DFT results

Formula & Space group & System & Theory & Remark & Mean electron effective mass [m_e] & measured \\
\hline
AgAu3O2 & R-3m & - & revPBE & - & 0.92 & - \\
Hf1 O8 Ti3 & Cm & under biaxial strain of +3.6% in the (001) plane, other dimensions fixed & GFN1-xTB (tight binding) & - & 2.78 & - \\
AuLi7O4 & R-3m & at 8 GPa & DFT (PBE) & - & 1.11 & - \\
Ba1 Hf2 O6 Sr1 & Imm2 & +2.25% [100]/[010] shear strain & DFT (r2SCAN) & - & 0.58 & - \\
La2 Pb1 S4 & I-42d & ε_biax = -1.6% in the (110) plane & DFT (PBEsol) & - & 0.47 & - \\
Ga1 In1 O6 Zn3 & R3m & pressure: 6 GPa & WC & - & 0.19 & Ga1 In1 O6 Zn3 (R-3m) at ambient pressure: electron mass 0.2 m_e (Seebeck coefficient against carrier density) \\
Se7 Te2 & P1 & - & PBE+D3 & doubtful: the gap is so narrow that the bands may be inverted & 0.06 & - \\
SnGeTe2 & R-3m & - & DFT (PBE) & doubtful: the gap is so narrow that the bands may be inverted & 0.10 & - \\
Ge2 Se3 Sn2 Te1 & Pm & - & rev-vdW-DF2 & - & 0.29 & - \\
ScGe2SbTe5 & P3m1 & - & DFT-LDA & doubtful & 0.26 & - \\
Ge1 O6 Sc2 Ti1 & R3 & - & RPBE & doubtful & 2.89 & - \\
NaInTe2 & I4/mcm & at 2 GPa & DFT (r2SCAN) & - & 0.23 & - \\
Ga2 O6 Sc1 Y1 & R3 & - & DFT-LDA & - & 0.39 & - \\
normal spinel MgAl2O4 & - & - & DFT (r2SCAN) & - & 0.39 & - \\
Al3As2Sb & Cm & +3% biaxial strain in the (001) plane & DFT (r2SCAN) & - & 0.38 & - \\
Mg1 O4 Zn3 & P3m1 & ε_biax = -2.4% in the (0001) plane & PBE+D3(BJ) & - & 0.22 & - \\